First-principles data

Formula	Symmetry	Case	Functional	Result	measured
AgAl2AsSe2	I-4m2	-	r²SCAN+SOC	volume 24.1 Å³ per atom	-
Cs2CaCd2Te4	C2/m	-	PBEsol	bulk modulus 20 GPa	-
ordered Zn0.75Cd0.25S	P-43m	-	PBEsol	calculated band gap 1.72 eV	Zn0.75Cd0.25S (alloy, P63mc): band gap = 3.2 eV (film, optical absorption)
ordered AlAs0.8Sb0.2	I-4	-1.6% axial strain in the [001] direction	PBEsol	energy relative to the unstrained cell 1.286 meV/atom; uniaxial stress, positive in tension -1.028 GPa	-
9R-ZnS	R3m	-	LDA	volume 18.7 Å³ per atom	ZnS (8-layer polytype, P63mc): volume = 19.71 Å³/atom (diffraction)
YSc3In4	I4/mmm	-	SevenNet-l3i5 (machine-learned potential)	shear modulus (Hill average) 23.16 GPa; Young's modulus (Hill average) 62.11 GPa; elastic constant C11 98.03 GPa; elastic constant C12 36.34 GPa; elastic constant C13 56.21 GPa; elastic constant C33 93.77 GPa	-
infinite-layer LaNiO2	-	biaxial ε_∥ = -1.6%, (001) plane	HSEsol	density of states within about 0.2 eV of the Fermi level 0.079 states/eV per atom; spin polarisation near the Fermi level 66.75 %; largest spin moment on one atom 0.952 μB	-
cooperite (platinum(II) sulfide)	-	-	CHGNet 0.3.0 (machine-learned potential)	lowest optical phonon at the zone centre (negative if imaginary) -142.2 cm⁻¹	-
GeSi2C3	P3m1	-	PET-OMAD-S (machine-learned potential)	volume 10.9 Å³ per atom	-
SrPdFeGe2	F222	-	r²SCAN	density of states within about 0.4 eV of the Fermi level 0.580 states/eV per atom; spin polarisation near the Fermi level -25.14 %; largest spin moment on one atom 3.014 μB	-
Zn2ScGa3O8	R-3m	-	r²SCAN	static permittivity 11.9	-
ordered Cd0.25Zn0.75S0.75Se0.25	R3m	-	DD-RSH-CAM	calculated smallest direct gap 3.145 eV	-
ordered BaLaCuS2Te0.5Se0.5	Amm2	-	r²SCAN	volume 28.3 Å³ per atom	-
ZrZn6	Fm-3m	-	PBEsol	lowest optical phonon at the zone centre (negative if imaginary) 70.75 cm⁻¹; electron-phonon coupling constant λ 1.464; electrons' mean free path at 300 K 1.871 nm	-
Sc4P3Se	Pm-3m	-	HSE12s	density of states within about 0.2 eV of the Fermi level 0.171 states/eV per atom	-
HfZrN2O	I4mm	+0.5% axial strain in the [110] direction	DD-r²SCANH	calculated band gap 3.34 eV	-